Simulation summary

We ran HSE06 on PbZn3Se3Te (R3m) and found that its volume is 28.2 Å³ per atom.
When Cd2SeS (P3m1) (1 + 1 superlattice) is calculated with r²SCAN, the volume is 27.1 Å³ per atom.
We ran OFR2 on WMoRuPt (Pmmm) and found that its volume is 14.7 Å³ per atom.
When Cd2Al2Se3Te2 (P-3m1) is calculated with rVV10, the volume is 28.5 Å³ per atom.
We ran r²SCAN on W2V2Si3Ge (Pm) and found that its volume is 14.3 Å³ per atom.
We ran MS1 on A15 Nb3Pt (Pm-3n) and found that its volume is 17.0 Å³ per atom. Experiment gives Nb3Pt (Pm-3n) a volume of 17.13 Å³/atom (diffraction).
When TaSi4GeC4 (Cm) is calculated with PBEsol, the volume is 12.5 Å³ per atom.
We ran mBEEF on NbAu (P4/mmm) and found that its volume is 16.9 Å³ per atom.
We ran PBEsol on Ag3Si2 (R-3m) and found that its volume is 15.9 Å³ per atom.
When RbScTe2 (R-3m) (-0.5% uniaxial strain along [1-100]) is calculated with PBEsol, the volume is 32.7 Å³ per atom.
We ran AM05 on Mn2IrIn (F-43m) (remark: not the ground state) and found that its volume is 15.0 Å³ per atom.
We ran PBEsol on KTlCd2F4Cl2 (I4mm) (at 1 GPa) and found that its volume is 20.2 Å³ per atom.
We ran PBEsol on B19 MoIr (-2% biaxial strain in the (001) plane) and found that its volume is 14.1 Å³ per atom. In experiments on unstrained MoIr (Pmma), the volume is 14.64 Å³/atom (diffraction).
When GeSi7 (P3m1) (-1.5% biaxial strain in the (10-10) plane) is calculated with GFN1-xTB (tight binding), the volume is 21.8 Å³ per atom.
When Pd2Ni4ZnCd5 (I4/mmm) (at 6 GPa) is calculated with optB88-vdW, the volume is 15.0 Å³ per atom.
We ran PBEsol on K3CdH5 (I4/mcm) and found that its volume is 18.2 Å³ per atom.
When SrInGa (P3m1) is calculated with HSE06 (remark: doubtful: it relaxed to a cell whose proportions differ from the given one's by over 8%), the volume is 29.6 Å³ per atom.
When NbHfAl (Imma) is calculated with r²SCAN, the volume is 18.9 Å³ per atom.
We ran r2SCAN+D3(BJ)-ATM on SrMgO2 (P3_121) and found that its volume is 15.2 Å³ per atom.
When Pb8SSe3Te4 (R-3m) is calculated with PBEsol, the volume is 30.4 Å³ per atom.
We ran r2SCAN+rVV10 on TiRhAl (P6_3/mmc) and found that its volume is 14.5 Å³ per atom.
When CdLaAuGa (F-43m) is calculated with SCAN, the volume is 22.4 Å³ per atom.
We ran PET-OMat-S (machine-learned potential) on KLa2NbO6 (C2/m) (+3% biaxial strain in the (010) plane) and found that its volume is 16.9 Å³ per atom.
When CaZn3Al4 (P4/mmm) is calculated with vdW-DF3-opt1, the volume is 18.2 Å³ per atom.
When Li2SnO3 (C2/c) is calculated with r²SCAN, the volume is 11.7 Å³ per atom.
When BaSr2Zn (P4/mmm) is calculated with r²SCAN, the volume is 43.9 Å³ per atom.
We ran PBEsol on KTl3F4 (Pm) and found that its volume is 20.6 Å³ per atom.
When Al3Pt (Pm-3m) is calculated with HSEsol, the volume is 14.7 Å³ per atom.
When Ti2WNi (P4/mmm) is calculated with r²SCAN, the volume is 14.7 Å³ per atom.
We ran HSE06 on Cs2RuZnC6N6 (Fm-3m) and found that its volume is 18.9 Å³ per atom.
We ran WC on Sn4Pb (I4/m) and found that its volume is 28.1 Å³ per atom.
We ran HSE06 on HgF2 (Pnma) and found that its volume is 13.9 Å³ per atom. Experimentally, HgF2 (Fm-3m) has a volume of 14.17 Å³/atom (diffraction).